At the r²SCAN level, the (100) face of LaAgSb₂ (P4/nmm) (slab thickness = 8.8 Å) (remark: doubtful) shows a work function Φ of 3.8 eV.
At the PBE level, the (112̄0) face of wurtzite ZnO (P6₃mc) (slab thickness = 9.9 Å) shows a valence band maximum below the vacuum level of 6.1 eV. As measured, ZnO (P63mc) has an ionisation energy of 7.82 eV (photoemission threshold).
According to PBEsol, SrGa₄ (I4/mmm) has a density of states N(E) averaged over approximately E_F ± 0.4 eV of 0.243 states/eV per atom.
According to r²SCAN+D3(BJ), Cs₂NaGaCl₆ (R3̄m) has a hole effective mass m_h* harmonically averaged over directions of 2.071 m0.
According to LDA, a (001)-oriented slab of BaCl₂ (around 9 angstroms thick, outermost chlorine swapped out for fluorine) has a CBM depth below vacuum of 1.5 eV.
At the PBEsol level, the (112̄0) face of TiNbC₂ (R3̄m) (slab thickness = 4.6 Å) shows a density of states N(E) averaged over approximately E_F ± 0.2 eV of 0.583 states/eV per atom.
At the PBE level, TaVC (P3m1) shows a lattice parameter a of 3.025 Å and a lattice constant c of 4.743 Å.
According to r²SCAN, a boron-for-silicon substitution (site 2 of 2) in Ge₅Si (P3m1) (substituted fraction x = 1/6) has a substitutional energy of 1.0 eV.
According to PBE, an atomically thin sheet of ordered PdTe₀.₅S₁.₅ has an enthalpy of formation of -0.2 eV/atom.
According to PBEsol, a neutral potassium vacancy defect in KH₂OBr₃ (Pc) (supercell size: 28 atoms, reference: pure elements) has an E_form of 4.7 eV.
According to rSCAN, the (112̄0) face of ordered Cd₀.₅Hg₀.₅Te (R3m) (slab thickness = 4.7 Å) has a valence band maximum below the vacuum level of 5.5 eV.
At the r²SCAN level, the (010) face of Y₂Al₃SnSi (Cm) (slab thickness = 10.3 Å) shows a density of states N(E) averaged over approximately E_F ± 0.2 eV of 0.429 states/eV per atom.
According to PBEsol, Sc₃CoC₄ (Immm) has a density of states N(E) averaged over approximately E_F ± 0.2 eV of 0.376 states/eV per atom.
At the r²SCAN level, a neutral Mg vacancy in MgZnO2 (P3m1) (36-atom cell) shows a calculated largest eigenvalue gap in the neighborhood of the Fermi level of 2.320 eV and a calculated E_gap (HOMO-LUMO) of 0.000 eV. In experiments on Mg0.5Zn0.5O (alloy), the band gap is 4.5 eV (film).
According to PBE, the (100) face of ordered Sn₀.₅Si₀.₅O₂ (P2₁) (slab thickness = 13.9 Å) has a specific surface energy of 0.3 J/m².
According to RPBE, an atomically thin sheet of 2H-PbI₂ (1 monolayer) has a CBM depth below vacuum of 3.5 eV.
According to r²SCAN, a (0001)-oriented slab of CaMg₂Sb₂ (around 8 angstroms thick, outermost magnesium swapped out for lead) has a valence band maximum below the vacuum level of 3.2 eV.
At the r²SCAN level, the (100) face of ordered Sr₀.₅Ca₀.₅TiO₃ (I4̄2m) (slab thickness = 5.5 Å) (remark: doubtful: it includes the strain energy of another functional's geometry) shows a specific surface energy of 1.0 J/m².
According to HSE06@PBE, a sheet of SnSSe (P3m1) (3 layers) (remark: doubtful) has a valence band maximum below the vacuum level of 6.4 eV.
According to r²SCAN+rVV10, chalcopyrite AgInSe2 (I-42d) has an elastic modulus C44 of 16.34 GPa, a Poisson's ratio from the Hill-averaged bulk and shear moduli of 0.396, an aggregate compressional wave velocity V_P of 3.510 km/s, a shear sound speed (polycrystalline) of 1.459 km/s and an elastic-constant Debye temperature T_D of 162.6 K. In the lab, it shows a longitudinal speed of sound of 3.296 km/s (tetragonal chalcopyrite, ceramic, ultrasonic resonance interference), a transverse speed of sound of 1.515 km/s (tetragonal chalcopyrite, ceramic, ultrasonic resonance interference) and a Debye temperature of 138 K (chalcopyrite, single crystal).
According to PET-MAD-S 1.6 (machine-learned potential), the (110) surface of ScInN2 (P4/mmm) (9.2 Å film) has a specific surface energy of 1.1 J/m².
According to PBEsol, the (112̄0) face of Al₂O₃ (R3̄) (slab thickness = 9.6 Å) has a calculated VBM–CBM gap of 3.7 eV. Experiment gives bulk Al2O3 (R-3c) a band gap of 8.8 eV.
According to vdW-DF-cx, Al₃B₃N₃Sb₂P (P6̄2m) (remark: doubtful) has a density of states N(E) averaged over approximately E_F ± 0.4 eV of 0.070 states/eV per atom.
According to PBE, the (100) face of BiCuSeO (P4/nmm) (slab thickness = 5.9 Å) has a work function Φ of 4.0 eV.